{"compound": "NaAgS", "space_group": "F-43m", "method": "r2SCAN+rVV10", "mean atomic volume [Å3/atom]": 20.2}
{"compound": "LiRhTe4", "space_group": "P21/c", "method": "r2SCAN", "mean atomic volume [Å3/atom]": 24.9}
{"compound": "rhombohedral Ca4IrO6", "space_group": "R-3c, #167", "method": "HSE06", "mean atomic volume [Å3/atom]": 12.8, "experimental value": "volume 12.59 Å³/atom (293 K, diffraction)"}
{"compound": "Ba(NH2)2", "space_group": "I41/amd", "method": "r2SCAN", "mean atomic volume [Å3/atom]": 14.5}
{"compound": "monoclinic Rb2GeSe3", "space_group": "C2/m, #12", "method": "PBE", "mean atomic volume [Å3/atom]": 36.8, "experimental value": "volume 33.99 Å³/atom (diffraction)"}
{"compound": "monoclinic Y3BiSe6", "space_group": "P21/m, #11", "method": "r2SCAN+rVV10", "mean atomic volume [Å3/atom]": 25.2}
{"compound": "tetragonal Ba3Lu2O5Cl2", "space_group": "I4/mmm, #139", "method": "PBE", "mean atomic volume [Å3/atom]": 20.0}
{"compound": "orthorhombic CaPbMnO4", "space_group": "Aea2, #41", "method": "r2SCAN", "mean atomic volume [Å3/atom]": 12.4}
{"compound": "orthorhombic GdTi3Bi4", "space_group": "Fmmm, #69", "method": "r2SCAN", "mean atomic volume [Å3/atom]": 23.8}
{"compound": "trigonal Ca2Pt9B4", "space_group": "P-3m1, #164", "method": "r2SCAN", "mean atomic volume [Å3/atom]": 15.6}
{"compound": "monoclinic Bi3Al2Te3I3Br6", "space_group": "Cm, #8", "method": "r2SCAN+D4", "mean atomic volume [Å3/atom]": 38.5}
{"compound": "cubic MgTe", "space_group": "F-43m, #216", "method": "PBE", "mean atomic volume [Å3/atom]": 34.5, "experimental value": "MgTe (P63mc): volume 32.42 Å³/atom (diffraction)"}